GeAs2S2Te2 (Cm) by MACE-MPA-0 (machine-learned potential) -> volume per atom 29.1 Å³/atom
Pt3PdGeSi3 (Pm), +1.5% biaxial strain in the (100) plane by DFT (PBEsol) -> volume per atom 15.4 Å³/atom
SrCoC2O6 (C2/m) by DFT (r2SCAN) -> maximum spin magnetic moment on a single atom 2.710 μB
Pb3ZrTi2O9 (Pmm2) by DFT (LDA) -> maximum first-shell bond length around titanium 1.997 Å
LaInGa (P-6m2), +1.5% biaxial strain in the (10-10) plane by PBE+D3(BJ) -> N(E) within ~0.2 eV of EF 0.510 states/eV per atom, average Fermi velocity 5.457 10⁵ m/s
SrPbTi2O6 (I-42m) by BLYP (remark: doubtful) -> electron band mass 0.66 m_e
2H-VSe2 (P63/mmc) by PBE+D3(BJ) -> calculated VBM–CBM gap 0.00 eV
Ba2TiSnO6 (P4/mmm), -0.75% biaxial strain in the (110) plane by rigid-ion Morse (force field) -> E_strain 1.570 meV per atom, mean in-plane normal stress in the tension-positive convention -2.525 GPa
Pd5TlSe (P4/mmm) by DFT (PBEsol) -> density 11.80 g/cm^3, average nearest-neighbor distance ⟨dNN⟩ 2.611 Å, lattice parameter a 4.023 Å, lattice parameter c 7.091 Å, mean bond length between the Tl site and its 12 nearest neighbours 2.854 Å
Pb2ZrTiO6 (PZT 50/50) (R3m) by RPBE (remark: doubtful: it includes the strain energy of another functional's geometry) -> energy per atom referenced to the Amm2 structure 2.30 meV per atom
GeSi7 (P-43m), -1.2% biaxial strain in the (001) plane by DFT (PBE) -> calculated lowest direct band-gap energy E_dir 0.331 eV
Cr2NF (R-3m) by DFT (PBEsol) (remark: doubtful) -> formation energy per atom -0.92 eV per atom
B2 FeCo (Pm-3m) by DFT (PBEsol) -> density 8.653 g/cm^3, average nearest-neighbor distance ⟨dNN⟩ 2.428 Å, lattice parameter a 2.803 Å, mean bond length between the Co site and its 8 nearest neighbours 2.428 Å [experiment: density = 8.23 g/cm³ (wairauite, calculated from X-ray cell), a = 2.86 Å (wairauite)]
MgVPCl (P4/mmm) by PET-OMat-S (machine-learned potential) -> volume per atom 17.8 Å³/atom
Pb6C5 (C2/m) by DFT (PBE) (remark: doubtful: it includes the strain energy of another functional's geometry) -> formation energy per atom 1.59 eV per atom
CdSnSeTe (Ima2) by DFT (r2SCAN) -> lattice parameter a 7.144 Å, lattice constant b 7.763 Å, lattice parameter c 8.464 Å, density 6.194 g/cm^3, average nearest-neighbor distance ⟨dNN⟩ 2.832 Å
GeSi4C5 (R3m) by GFN1-xTB (tight binding) -> volume per atom 11.5 Å³/atom
MnGeO3 (manganese metagermanate) (R3c), -3.6% biaxial strain in the (0001) plane, other dimensions held by RPBE -> calculated VBM–CBM gap 0.30 eV
GaAlSb2 (Cm), +6.75% shear strain between [100] and [010] by RPBE -> directionally averaged hole effective mass (harmonic mean) 0.076 m_e
Ge2Si (C2/m) by B3PW91 -> calculated VBM–CBM gap 1.46 eV
PbMoO3 (Pm-3m), at 20 GPa by optB88-vdW -> calculated VBM–CBM gap 0.00 eV
V2O5 (vanadium pentoxide) (I4/mmm) by PET-MAD-S 1.6 (machine-learned potential) -> volume per atom 15.2 Å³/atom [experiment: V2O5 (Pmmn): volume = 12.80 Å³/atom (292 K, diffraction)]
FePt (iron platinum) (R-3m) by EAM (force field) -> E − E(CsCl-type) 50.80 meV per atom
CoIr3Ge2Si2 (P4mm) by DFT (PBEsol) -> formation energy per atom -0.27 eV per atom